1. V3Fe4Ga (R-3m): r²SCAN largest atomic moment 2.54 μB, magnetisation 0.57 T, size of the spin polarisation at Fermi level 6 %
2. XA-type CoFe2Si: r²SCAN largest atomic moment 2.81 μB, magnetisation 1.42 T, size of the spin polarisation at Fermi level 15 %, lead of parallel spins over the best other order 127 meV per magnetic atom; vs measured: saturation moment per atom = 1.248 μB (inverse Heusler Xa (Hg2CuTi type))
3. Co2GaLa2 (Immm): r²SCAN largest atomic moment 1.55 μB, magnetisation 0.27 T, size of the spin polarisation at Fermi level 14 %, lead of parallel spins over the best other order 13 meV per magnetic atom
4. Y5W2O12 (C2/m): r2SCAN+rVV10 (remark: the magnetic order is undecided) largest atomic moment 0.16 μB, magnetisation 0.00 T, lead of parallel spins over the best other order 0.0 meV per magnetic atom
5. HfPTi2 (P4_2/n): r²SCAN largest atomic moment 0.46 μB, magnetisation 0.00 T, size of the spin polarisation at Fermi level 0.00 %, lead of parallel spins over the best other order -13 meV per magnetic atom
6. Cd2Ir2O7 (Fd-3m): r²SCAN (remark: the magnetic order is undecided) largest atomic moment 0.45 μB, magnetisation 0.08 T, size of the spin polarisation at Fermi level 31 %, lead of parallel spins over the best other order -4 meV per magnetic atom
7. MnRhSi (Pnma): r²SCAN largest atomic moment 3.76 μB, magnetisation 1.07 T, size of the spin polarisation at Fermi level 7 %, lead of parallel spins over the best other order 4 meV per magnetic atom
8. Mn3Pd12Zr (P4/mmm): r²SCAN (remark: the magnetic order is undecided) largest atomic moment 4.21 μB, magnetisation 0.00 T, size of the spin polarisation at Fermi level 0.00 %, lead of parallel spins over the best other order -4 meV per magnetic atom
9. Cu3Ni5 (R-3m): r²SCAN largest atomic moment 0.63 μB, magnetisation 0.36 T, size of the spin polarisation at Fermi level 62 %, lead of parallel spins over the best other order 20 meV per magnetic atom
10. Cu(BF4)F (C2/c): r²SCAN largest atomic moment 0.76 μB, magnetisation 0.00 T, lead of parallel spins over the best other order -17 meV per magnetic atom
11. Bi24OsS48Sb7 (P1): r2SCAN+rVV10 (remark: the magnetic order is undecided) largest atomic moment 0.46 μB, magnetisation 0.01 T, lead of parallel spins over the best other order 0.0 meV per magnetic atom
12. NScZr2 (P6_3/mmc): PBEsol (remark: the magnetic order is undecided) largest atomic moment 0.13 μB, magnetisation 0.05 T, size of the spin polarisation at Fermi level 38 %, lead of parallel spins over the best other order 2 meV per magnetic atom
13. Co8Ni (I4/mmm): r²SCAN largest atomic moment 1.97 μB, magnetisation 1.87 T, size of the spin polarisation at Fermi level 62 %, lead of parallel spins over the best other order 202 meV per magnetic atom
14. Al35IrN36 (P3m1): r²SCAN largest atomic moment 0.78 μB, magnetisation 0.00 T, lead of parallel spins over the best other order -8 meV per magnetic atom
15. Li4Ni2O10Si3 (C2/c): r2SCAN+U largest atomic moment 1.71 μB, magnetisation 0.00 T, lead of parallel spins over the best other order -1 meV per magnetic atom
16. Ba2Mg3Si4 (C2/m): r²SCAN (remark: the magnetic order is undecided) largest atomic moment 0.05 μB, magnetisation 0.03 T, size of the spin polarisation at Fermi level 32 %
17. GeV3O9 (P4/ncc): r2SCAN+U largest atomic moment 0.67 μB, magnetisation 0.00 T, lead of parallel spins over the best other order -2 meV per magnetic atom
18. TcBe4Cd3Sn8P16 (I-4): r²SCAN (remark: the magnetic order is undecided) largest atomic moment 0.20 μB, magnetisation 0.01 T, size of the spin polarisation at Fermi level 16 %, lead of parallel spins over the best other order -1 meV per magnetic atom
19. Na3GdI3Cl3 (R3): r2SCAN+rVV10 (remark: the magnetic order is undecided) largest atomic moment 6.95 μB, magnetisation 0.26 T, lead of parallel spins over the best other order 0.0 meV per magnetic atom
20. Mn4S8Zn (R-3m): r²SCAN largest atomic moment 4.04 μB, magnetisation 0.21 T, size of the spin polarisation at Fermi level 31 %, lead of parallel spins over the best other order -15 meV per magnetic atom
21. silver difluoride (Pbcn): r2SCAN+rVV10 largest atomic moment 0.47 μB, magnetisation 0.00 T, lead of parallel spins over the best other order -58 meV per magnetic atom; vs measured: AgF2 (Pbca): ordered moment = 0.7 μB (powder, for Ag, neutron diffraction)
22. dicalcium ruthenate (Pbca): HSE06 largest atomic moment 1.14 μB, magnetisation 0.00 T, lead of parallel spins over the best other order -12 meV per magnetic atom; vs measured: ordered moment = 1.3 μB (for Ru, by neutron diffraction, on a powder)
23. TcPt2 (Immm): r²SCAN (remark: the magnetic order is undecided) largest atomic moment 0.43 μB, magnetisation 0.00 T, size of the spin polarisation at Fermi level 0.00 %, lead of parallel spins over the best other order -3 meV per magnetic atom
24. layered perovskite Sr2MoO4 (I4/mmm): r²SCAN largest atomic moment 0.85 μB, magnetisation 0.00 T, size of the spin polarisation at Fermi level 0.00 %, lead of parallel spins over the best other order -72 meV per magnetic atom
25. CCaMn (P4/nmm): r2SCAN+rVV10 largest atomic moment 1.86 μB, magnetisation 0.00 T, size of the spin polarisation at Fermi level 0.00 %, lead of parallel spins over the best other order -14 meV per magnetic atom
26. La5Sn2Tc (Ibam): r2SCAN+rVV10 largest atomic moment 0.21 μB, magnetisation 0.00 T, size of the spin polarisation at Fermi level 0.00 %
27. Ga3Ti5 (P6_3/mcm): r²SCAN largest atomic moment 0.47 μB, magnetisation 0.16 T, size of the spin polarisation at Fermi level 44 %, lead of parallel spins over the best other order 7 meV per magnetic atom
28. AgCr3O8 (C2/m): HSE06 largest atomic moment 2.38 μB, magnetisation 0.00 T, lead of parallel spins over the best other order -5 meV per magnetic atom
29. Ag8In7ZrTe8Se8 (C2): r2SCAN+rVV10 (remark: the magnetic order is undecided) largest atomic moment 0.40 μB, magnetisation 0.01 T, size of the spin polarisation at Fermi level 82 %, lead of parallel spins over the best other order 1 meV per magnetic atom
30. copper(II) molybdate-III: r²SCAN largest atomic moment 0.65 μB, magnetisation 0.00 T, lead of parallel spins over the best other order -22 meV per magnetic atom
31. UNbC2 (R-3m): r²SCAN largest atomic moment 1.14 μB, magnetisation 0.00 T, size of the spin polarisation at Fermi level 0.00 %, lead of parallel spins over the best other order -27 meV per magnetic atom
32. Ga3Ti2Zr3 (P6_3/mcm): r²SCAN (remark: the magnetic order is undecided) largest atomic moment 0.59 μB, magnetisation 0.14 T, size of the spin polarisation at Fermi level 46 %, lead of parallel spins over the best other order 1 meV per magnetic atom